DFT results

Crystal	Space group	System	Theory	Remark	Result	experimental value
Cl$_{5}$FPb$_{2}$	I4mm	-	PBEsol	-	direction-averaged hole mass m$_{h}$ (harmonic mean) 1.233 m_e; highest Γ-point phonon frequency of the simulation cell 352.0 cm⁻¹	-
Cl$_{2}$Cs	I4/mmm	barium-on-cesium substitution (Ba$_{\mathrm{Cs}}$), 1 in 10	BEEF-vdW	-	net spin magnetisation per cell 1.001 Bohr magnetons; largest single-site spin moment (m$_{max}$) 0.387 Bohr magnetons	-
silver aluminium oxide	Pna2$_{1}$	lithium-on-silver substitution (Li$_{\mathrm{Ag}}$), 1 in 8	DSH	-	calculated widest gap in the density of states around E$_{F}$ 3.930 eV; calculated electronic gap between occupied and empty levels 3.930 eV	undoped AgAlO2 (orthorhombic β, Pna21): band gap = 2.95 eV
double perovskite CeIrO$_{6}$Sr$_{2}$	-	neutral strontium antisite on the iridium site (Sr$_{\mathrm{Ir}}$), 40-atom cell	PBEsol	doubtful: differences from other cells or methods may come from unequal k-meshes, smearings or other settings	largest single-site spin moment (m$_{max}$) 0.676 Bohr magnetons	-
omega-phase titanium	-	substitutional rhodium (Rh$_{\mathrm{Ti}}$) (11-fold site), 1 in 36	r²SCAN+SOC	-	substitution energy E$_{sub}$ -1.2 eV	-
LaPTe	Pnma	(010) surface, 8.0 Å film	r²SCAN	-	surface energy 0.7 J/m2	-
FePd$_{9}$Zr$_{2}$	P4/mmm	-	r²SCAN+rVV10	-	DOS within ~0.4 eV of E$_{F}$ 0.349 states/eV per atom; spin polarization ratio near the Fermi energy -24.46 %; largest single-site spin moment (m$_{max}$) 3.705 Bohr magnetons	-
ZrCuGa	P-6m2	-	r²SCAN	-	DOS within ~0.4 eV of E$_{F}$ 0.401 states/eV per atom	-
Al$_{3}$Ga$_{2}$Zr	C2/c	(0 0 1) surface plane, 7.8 Å film	PET-MAD-S 1.6 (machine-learned potential)	-	surface energy 1.0 J/m2	-
La6As3TeSe2	P-1	Cl substituting for Se, 1 in 6	HSE12s	-	DOS within ~0.4 eV of E$_{F}$ 0.351 states/eV per atom	-
AsFeHLiO$_{5}$	P-1	nitrogen-on-oxygen substitution (N$_{\mathrm{O}}$) (site 4 of 5), 1 in 20	r²SCAN	not the ground state; doubtful: a label or description may not fit the structure that was computed	mean nearest-neighbor distance d$_{NN}$ of the dopant site 1.764 Å	-
Cu$_{5}$Ru	C2/m	-	r²SCAN	-	min. internuclear distance 2.501 Å	-
ordered CdS$_{0.25}$Se$_{0.75}$	Pmm2	neutral cadmium vacancy (V$_{\mathrm{Cd}}$) (next to 2 S and 2 Se), 32-atom cell, from the pure elements	r²SCAN	-	ΔE$_{f}$ 4.1 eV	-
nickel	-	-	HSE06	doubtful: the cells may be in different spin or electronic states, so their differences needn't come from the stated change	DOS within ~0.4 eV of E$_{F}$ 0.655 states/eV per atom; spin polarization ratio near the Fermi energy -76.59 %; largest single-site spin moment (m$_{max}$) 0.957 Bohr magnetons	ordered moment = 0.62 μB (for Ni, neutron scattering)
HfTaTe	P4/nmm	-	rVV10	doubtful	DOS within ~0.4 eV of E$_{F}$ 0.659 states/eV per atom	-
Mo2Te2SeS	-	sheet	SCAN	-	ΔE$_{mix}$ vs. isostructural 2D Mo$_{2}$SeS$_{3}$ and 2D Mo$_{2}$Te$_{3}$Se 6.023 meV atom⁻¹	-
Co$_{4}$Fe$_{4}$NiRu	Pm	-	PBEsol	doubtful: the cell and its end members may not have kept one structure	ΔH$_{mix}$ relative to Fe$_{5}$Co$_{4}$Ni (P4/m) and Ru$_{5}$Co$_{4}$Ni (P4/m) 27.55 meV atom⁻¹	-
Ge$_{3}$HfPRh$_{6}$	P-6m2	gallium-on-germanium substitution (Ga$_{\mathrm{Ge}}$), 1 in 9	TM	doubtful: it includes the strain energy of another functional's geometry	substitution energy E$_{sub}$ 0.1 eV	-
orthorhombic magnesium germanium nitride	-	indium-on-germanium substitution (In$_{\mathrm{Ge}}$), 1 in 8	HSE06	-	calculated widest gap in the density of states around E$_{F}$ 2.912 eV; calculated electronic gap between occupied and empty levels 0.630 eV; net spin magnetisation per cell 1 Bohr magnetons; largest single-site spin moment (m$_{max}$) 0.439 Bohr magnetons	MgGeN2 (Pna21): band gap = 4.28 eV (film, optical transmittance)
AlCu$_{2}$Se$_{4}$Zn	I-42m	cadmium-on-aluminum substitution (Cd$_{\mathrm{Al}}$), 1 in 4	r²SCAN	-	substitution energy E$_{sub}$ 1.7 eV	-
MnN$_{3}$Sr$_{3}$	P6$_{3}$/m	(0001) surface plane, 13.0 Å film	PBEsol	doubtful	total magnetic moment per atom 0.2 Bohr magnetons per atom	-
GeHgK$_{2}$Se$_{4}$	I-42m	(1 0 0) surface plane, 4.0 Å film	BLYP	-	calculated minimum vertical band gap 2.161 eV	-
Al$_{3}$CuNi$_{3}$	R3m	(11-20) surface plane, 5.3 Å film	LDA	-	DOS within ~0.2 eV of E$_{F}$ 1.066 states/eV per atom; spin polarization ratio near the Fermi energy -37.34 %; largest single-site spin moment (m$_{max}$) 0.596 Bohr magnetons	-
GaIr$_{2}$Ti	I4/mmm	(1 0 0) surface plane, 6.1 Å film	optPBE-vdW	doubtful: it includes the strain energy of another functional's geometry	surface energy 2.4 J/m2	-
FePt$_{4}$	R-3m	(10-11) surface plane, 7.1 Å film	MACE-MPA-0 (machine-learned potential)	-	surface energy 2.0 J/m2	-
ordered In$_{0.6}$Ga$_{0.4}$Sb	Cm	neutral gallium self-interstitial (Ga$_{\mathrm{i}}$), 30-atom cell, from the pure elements	MACE-MPA-0 (machine-learned potential)	-	ΔE$_{f}$ 1.0 eV	-
CoNi$_{5}$	P-6m2	-	r²SCAN	-	bulk elastic modulus 219 GPa	-
TaRu3Si2	P4/mmm	(110) surface, 8.2 Å film	HSE06	doubtful: it includes the strain energy of another functional's geometry	surface energy 2.4 J/m2	-
Sc2TiZn6	P6/mmm	(10-10) surface, 6.4 Å film	HSE06	-	calculated VBM–CBM gap 0.0 eV	-
GaInNSb	Pmn2$_{1}$	(1 0 0) surface plane, 5.7 Å film	r²SCAN	-	mean nearest-neighbor separation 2.128 Å; film thickness t from the outermost nuclear positions 4.846 Å; min. internuclear distance 1.839 Å	-
Pb$_{4}$Se$_{2}$SnTe$_{3}$	Imm2	(0 1 0) surface plane, 6.3 Å film	HSE06	-	electron affinity 3.1 eV	-
rhombohedral perovskite lanthanum aluminium oxide	-	tin-on-aluminum substitution (Sn$_{\mathrm{Al}}$), 1 in 8	PBEsol	-	substitution energy E$_{sub}$ 7.2 eV	-